At the DFT-HSE06 level, AlInMgTe4 (#82) shows an atomic volume of 34.7 Å^3/atom.
According to vdW-DF, Cs2PoI6 (I4/m) has an atomic volume of 52.4 Å^3/atom. Experiment gives Cs2PoI6 (Fm-3m) a volume of 45.52 Å³/atom (diffraction).
According to DFT-r2SCAN, InCd2LiS4 (#121) has an atomic volume of 24.1 Å^3/atom.
At the DFT (LDA) level, Y4ZnSe7 (#8) shows an atomic volume of 23.2 Å^3/atom.
According to DFT-r2SCAN, ZnYBa (#123) has an atomic volume of 33.4 Å^3/atom.
According to rigid-ion Morse (force field), SrCa2O3 (P-3m1) (at 6 GPa) has an atomic volume of 13.9 Å^3/atom.
According to DFT-r2SCAN, SnRuSc2 (#123) has an atomic volume of 19.8 Å^3/atom.
According to DFT-r2SCAN, PtTa2W (#123) has an atomic volume of 16.7 Å^3/atom.
At the MACE-MPA-0 (machine-learned potential) level, CoGe2 (#140) shows an atomic volume of 14.3 Å^3/atom.
According to DFT-HSE06, PbMg2SiSb4 (#82) (under biaxial strain of -1.6% in the (001) plane) has an atomic volume of 32.6 Å^3/atom.
According to PET-OMat-S (machine-learned potential), CeNiO3 (R-3c) (remark: not the ground state) has an atomic volume of 11.9 Å^3/atom.
At the DFT-r2SCAN level, ZnPb3SeTe3 (#6) shows an atomic volume of 35.4 Å^3/atom.
At the optB86b-vdW level, Al2CuRh3 (#123) shows an atomic volume of 13.2 Å^3/atom.
At the DFT-HSE06 level, Sn2ZrO6 (#162) shows an atomic volume of 12.1 Å^3/atom.
At the SOGGA level, face-centered cubic Pt shows an atomic volume of 14.8 Å^3/atom. Measurements on it find a volume of 15.09 Å³/atom (diffraction).
At the DFT (LDA) level, Cu2PbSrAs2 (#164) shows an atomic volume of 20.5 Å^3/atom.